[r2SCAN] KCu3S2 (space group C2/m): V/N = 17.8 Å3/atom [measured: volume 18.23 Å³/atom (diffraction)]
[r2SCAN] defect chalcopyrite zinc aluminum telluride: bulk modulus K = 35 GPa
[r2SCAN] NaHf3N4 (space group P63mc): V/N = 12.3 Å3/atom
[r2SCAN] AlOs4Ti2Sb (space group P4/mmm), (211) surface plane: γ_surf = 2.82 J m-2
[r²SCAN+rVV10] La6Ba8H32Se (space group R-3): bulk modulus K = 43 GPa
[r²SCAN+U (on a learned potential's structures, which DFT didn't relax again where its forces were small, with any size correction from that potential's own relaxations)] spessartine garnet Al2Mn3Si3O12, ion: Cu, by: interstitial, directions: 1: E_m (Cu_i, lowest-barrier path) = 1.00 eV
[r²SCAN+U] AlCdO2 (space group R-3m), (01-15) surface plane: γ_surf = 0.39 J m-2
[r2SCAN] Ti2CuAg (space group P4/nmm): V/N = 15.7 Å3/atom
[HSE06] Hg3As4O12I2 (space group P-1): theoretical E_gap = 2.14 eV
[r2SCAN] Pt2Fe17 (space group I4/mmm): E_f = -0.05 eV atom⁻¹
[r²SCAN+rVV10] HfCr2O8 (space group P-1): D_calc = 4.25 g/cm^3, energy relative to competing phases = 8 meV/atom, cohesive energy E_c = 5.66 eV atom⁻¹
[r²SCAN+rVV10] Cd4(BH4)I7 (space group P3m1), (11-20) surface: γ_surf = 0.25 J m-2
[r2SCAN] Sr9Ge2S8 (space group P2), (001) surface: γ_surf = 0.43 J m-2
[r2SCAN] V16RbS4 (space group Cmmm): modulus of elasticity in shear = 37 GPa, Young modulus = 96 GPa
[r2SCAN] Au2PtY (space group Pmmn): V/N = 18.9 Å3/atom
[HSE06] ZnSiO3 (zinc metasilicate) (space group Cmme): theoretical E_gap = 5.39 eV
[r2SCAN] NbScN (space group P4/nmm): V/N = 13.9 Å3/atom
[r2SCAN] BiLa3O3 (space group Pnnm), (010) surface plane: valence band maximum below the vacuum level = 2.06 eV
[r2SCAN] NiAl2O4 (nickel(II) aluminate) (space group Fd-3m): D_calc = 4.44 g/cm^3, energy relative to competing phases = 70 meV/atom, cohesive energy E_c = 5.95 eV atom⁻¹ [measured: density 4.5 g/cm³ (spinel, X-ray density)]
[r²SCAN+U+rVV10] CrCoCl6 (space group R3): D_calc = 3.17 g/cm^3, energy relative to competing phases = 47 meV/atom
[r2SCAN] Ba2La5As3S4 (space group R3m): total magnetic moment per atom = 0.00 μB per atom
[HSE06] MgPb4O5 (space group I-4): theoretical lowest direct bandgap = 0.88 eV
[r2SCAN] Sn11AgPd11ScLa12 (space group Amm2): modulus of elasticity in shear = 37 GPa, Young modulus = 96 GPa
[the study of adsorption in HSE06+D4 (starting from r²SCAN+rVV10's structures)] AgAl2Br8 (space group C2/m), (110) surface: CO adsorption energy (HSE06+D4) = -0.14 eV
[r2SCAN] CoTiB3 (space group Cmcm), (101) surface plane, without spin polarization: γ_surf = 3.02 J m-2
[r²SCAN+rVV10] KNaSbAsF10 (space group P1): modulus of elasticity in shear = 8 GPa, Young modulus = 21 GPa
[r2SCAN] Al4GaNa3K8F24 (space group Pm-3m): D_calc = 3.05 g/cm^3, energy relative to competing phases = 42 meV/atom, cohesive energy E_c = 4.58 eV atom⁻¹
[DD-RSH-CAM with spin-orbit coupling] ScSBr (space group Pmmn): theoretical E_gap = 3.86 eV
[r2SCAN] Ce2Sr5O8 (space group Cmcm): bulk modulus K = 96 GPa
[r2SCAN] Fe5Si3 (space group P63/mcm), (10-10) surface plane: γ_surf = 2.21 J m-2
[PET-MAD corrected by r²SCAN, by classical dynamics] rhombohedral β-cuprous thiocyanate (remark: an upper limit): log₁₀ D*_Cu (600 K, perfect crystal, value or upper limit) = -7.32 log₁₀ of cm²/s, log10 partial ionic conductivity of copper at 600 K with no defects introduced (DFT-corrected force-field MD, value or upper bound) = -2.67 S/cm
[HSEsol] Zn17Cd18RbSe35Cl (space group Pm): theoretical E_gap = 1.65 eV